First-principles data

Compound	Symmetry	Method	Bulk modulus B_0 [GPa]	experimental value
Ni2SiO4	Fd-3m	AM05	216	bulk modulus = 214 GPa (γ (spinel), 298 K, isothermal)
AlO₂H	Pmn2₁, No. 31	vdW-DF-cx	172	bulk modulus = 162.9 GPa (single crystal, Brillouin scattering)
Fe3Al2Si3O12	Ia-3d	LDA	185	bulk modulus = 174.6 GPa (isothermal)
half-Heusler CoHfSb	F-43m, No. 216	r²SCANh	159	-
AlCaLiF₆ (LiCAF)	-	HSEsol	74	-
C15 NbCr2	Fd-3m	vdW-DF2	205	bulk modulus = 229.4 GPa (experiment quoted from Chu et al. 1995)
BIBO (BiB₃O₆)	-	MS2	50	bulk modulus = 38 GPa (high-pressure powder XRD)
rocksalt NaF	Fm-3m, No. 225	revTPSS	44	bulk modulus = 48.2 GPa (298 K, adiabatic, from single-crystal elastic constants, ultrasonic)
Li₂B₄O₇	I4₁cd, No. 110	HSE06+D3	44	-
Pb	Fm-3m	r²SCAN, Reuss's bound at 300 K	39	bulk modulus = 43 GPa (298 K, isothermal)
CsSCN	Pnma	PBE+D3	13	bulk modulus = 13.2 GPa (adiabatic)
half-Heusler BiPdEr	-	revPBE	76	-